Computed values

* CeCoNiAs2 (P4/nmm), -1.2% uniaxial strain along [110]: SevenNet-0 (machine-learned potential) total energy per atom referenced to zero strain 0.542 meV/atom, uniaxial stress (tension positive) -0.876 GPa
* SC16 GaAs, uniaxial strain ε = -4.5% along [111]: PET-MAD-S 1.6 (machine-learned potential) total energy per atom referenced to zero strain 16.20 meV/atom, uniaxial stress (tension positive) -5.495 GPa
* YSc3Sb3Te (Immm), ordered, space group Immm, 50% unlike pairs: PET-OMat-S (machine-learned potential) incompressibility 61 GPa
* Y4As3 (R-3m), at p = 4 GPa: r2SCAN unit-cell parameter a 4.027 angstrom, c-axis length 37.89 angstrom, density 5.433 g/cm³, nearest-neighbor distance averaged over all atoms 2.802 angstrom, ⟨d⟩ from the As site to its 6 NNs 2.833 angstrom
* TlIBr6 (R-3m): r2SCAN volume per atom 40 Å³ per atom
* Ag6PNbS8 (P-4m2): PBEsol volume per atom 28 Å³ per atom
* VCo3 (P63/mmc), (10-10)-plane biaxial strain: -1%: r²SCAN+rVV10 volume per atom 10 Å³ per atom [measured: unstrained VCo3 (P6/mmm): volume 11.21 Å³/atom (diffraction)]
* Sn2SiC (R3m): HSE06 (remark: doubtful) density of states N(E) averaged over approximately EF ± 0.2 eV 0.264 states/eV per atom
* ordered MgYRh2Sn0.5Si1.5 (C2/m): HSE06 calculated VBM–CBM gap 0.0 eV
* B2Sb3N4P (I-4m2): r2SCAN density 5.729 g/cm³, nearest-neighbor distance averaged over all atoms 1.932 angstrom, unit-cell parameter a 3.080 angstrom, c-axis length 28.96 angstrom, ⟨d⟩ from the Sb site to its 4 NNs 2.358 angstrom
* NbRuFeIn (F-43m), (001)-plane biaxial strain: +3%: PBEsol density of states N(E) averaged over approximately EF ± 0.2 eV 0.306 states/eV per atom, avg. Fermi velocity vF 1.987 10⁵ m/s, total energy per atom referenced to zero strain 28.40 meV/atom, mean in-plane stress (negative in compression) 9.955 GPa
* W4Nb5 (P-3m1): PET-MAD-S 1.6 (machine-learned potential) Voigt–Reuss–Hill shear modulus 53.34 GPa, Hill Young's modulus EH 143.8 GPa, elastic tensor component C11 231.2 GPa, elastic tensor component C12 126.3 GPa, elastic tensor component C13 119.9 GPa, elastic tensor component C33 227.0 GPa
* AgCu2GaTe4 (I-42m), (001)-plane biaxial strain: +2%: AM05 density of states N(E) averaged over approximately EF ± 0.2 eV 0.604 states/eV per atom
* CrHfF6 (I4/mmm), alternating spin-up and spin-down (110) planes: HSEsol calculated VBM–CBM gap 3.7 eV
* Zn2GeSn3O6 (Cm): HLE16 hole effective mass (harmonic mean over directions) 1.892 m₀
* Mn3Co2IrSi6 (C2/m): r2SCAN ΔEf -0.3 eV atom⁻¹
* Zr4SnC2Se (P-6m2), -2.25% biaxial strain parallel to (0001), zero out-of-plane strain: PBEsol density of states N(E) averaged over approximately EF ± 0.2 eV 0.302 states/eV per atom, total energy per atom referenced to zero strain 18.82 meV/atom, mean in-plane stress (negative in compression) -8.509 GPa
* CaIrGeSn (Cmc21), at p = 2 GPa: HSE06 calculated VBM–CBM gap 0.0 eV
* HfPd9Sn2 (P4/mmm): HSE06 incompressibility 170 GPa
* Sc2Zr2O7 (Fd-3m): SevenNet-l3i5 (machine-learned potential) aggregate compressional wave velocity VP 7.366 km s⁻¹, polycrystalline transverse sound velocity 3.892 km s⁻¹, Debye temperature ΘD from the average sound velocity 559.0 K
* Ca2RuBiO6 (Fm-3m): HSE06 calculated VBM–CBM gap 0.9 eV
* Pd8Mn (I4/mmm): HSE06 density of states N(E) averaged over approximately EF ± 0.2 eV 0.434 states/eV per atom, spin polarization ratio near the Fermi energy -59.34 %, highest spin moment of any atom 4.438 μB
* IrCo4Ni2 (R3m), -1% biaxial strain in the (0001) plane: r2SCAN magnetic moment 1.3 μB/atom
* Pb7SSe5Te (R3m), +3% [0001] uniaxial strain, lateral dimensions fixed: r2SCAN nearest-neighbor distance averaged over all atoms 3.111 angstrom, distance from selenium to the closest atom in its first coordination shell 3.110 angstrom, longest Se–X distance (X = first-shell neighbor) 3.133 angstrom
* AlSiO3 (P-31m), uniaxial strain ε = +1% along [1-100]: TASK calculated VBM–CBM gap 6.9 eV
* KNbO3 (P4mm): TPSS calculated VBM–CBM gap 1.8 eV
* Ta2TiSi3C6 (P3m1), +2% biaxial strain in the (11-20) plane: PET-OMat-S (machine-learned potential) total energy per atom referenced to zero strain 11.81 meV/atom, mean in-plane stress (negative in compression) 7.645 GPa
* TiCr2VC2 (P63/mmc): r2SCAN (remark: doubtful) density of states N(E) averaged over approximately EF ± 0.4 eV 0.608 states/eV per atom, spin polarization ratio near the Fermi energy -9.81 %, highest spin moment of any atom 1.696 μB
* Sr3AlO4F (I4/mcm): SevenNet-l3i5 (machine-learned potential) ΔEf -3.1 eV atom⁻¹
* SrTiO3 (Imma): PET-OMat-S (machine-learned potential) volume per atom 12 Å³ per atom [measured: SrTiO3 (Pm-3m): volume 11.85 Å³/atom (diffraction)]
* Mo2C (Pnma): OFR2 calculated VBM–CBM gap 0.0 eV [measured: Mo2C (hexagonal, L'3 type, P63/mmc): band gap 0 eV (a metal, no gap)]
* Sr3Ta2TiO9 (P-3m1): SevenNet-l3i5 (machine-learned potential) volume per atom 13 Å³ per atom